First-principles data

Calculations on perovskite potassium copper fluoride (space group #140) with HSE06+D3 yield a Cu spin moment of 0.81 μB. In experiments on it, the ordered moment is 0.54 μB (tetragonal polytype, I4/mcm, for Cu).
Calculations on wurtzite CdSe (space group P63mc) with PBE0 (remark: of the electrons alone, at long wavelengths) yield a refractive index n of 2.43 and a linear birefringence of 0.0154. In the lab, it shows a refractive index of 2.42 (beyond 8 um) and a size of the birefringence of 0.019 (single crystal, positive uniaxial).
With PBEsol, we obtain for alpha-Al2O3 (space group R-3c) a lattice parameter along the a axis of 4.776 angstrom and a c-axis lattice parameter of 13.017 angstrom. Measurements on it find a = 4.759 Å (α (corundum)).
With r2SCANh, we obtain for orthorhombic samarium scandate (space group #62) a volume of 12.6 Å3/atom. Experiment gives it a volume of 12.70 Å³/atom (diffraction).
Calculations on AlB2-type zirconium diboride with PBE yield a B_0 of 239 GPa. Experimentally, ZrB2 (P6/mmm) has a bulk modulus of 215 GPa (AlB2 type).
With r2SCAN+rVV10, we obtain for 2H-tin disulfide an isotropic shear modulus of 22.6 GPa, a Young's modulus (isotropic average) of 56.0 GPa, a Poisson's ratio (polycrystalline average) of 0.239, an elastic stiffness constant C11 of 135 GPa, an elastic stiffness constant C12 of 35.9 GPa and an elastic stiffness constant C13 of 11.4 GPa.
With revTPSS, we obtain for CrCl3 (space group C2/m) a calculated E_g (direct) of 2.16 eV. Experiment gives it an optical gap of 3.1 eV (monoclinic layered, optical transmission).
With HSEsol, we obtain for LiH (space group Fm-3m) a calculated E_g (direct) of 3.79 eV.
Calculations on rocksalt rubidium bromide with PBE+D3 yield an electronic dielectric constant of 2.53. Experimentally, RbBr (Fm-3m) has an electronic permittivity of 2.34 (NaCl type).
With HSE06, we obtain for weissbergite (thallium antimony sulfide) (space group #2) (remark: it relaxed far from the starting structure) a ΔH_f of -0.35 eV atom⁻¹.
Calculations on tetragonal terbium phosphate (space group #141) with r2SCAN+D4 (remark: without LO-TO splitting) yield a highest optical phonon frequency at Γ of 1062 cm^-1. Experimentally, TbPO4 (I41/amd) has a highest zone-centre phonon of 1048 cm⁻¹ (295 K, micro-Raman).
With optB88-vdW, we obtain for GdN (space group Fm-3m) a ΔH_f of -1.81 eV atom⁻¹. In experiments on it, the formation enthalpy is -331 kJ/mol (rock salt).